Simulation summary

In experiments on AgHgAsS3 (Cc), the band gap is 1.9 eV (powder). With r2SCAN, we obtain for AgHgAsS3 [Cc] a theoretical energy band gap of 1.48 eV.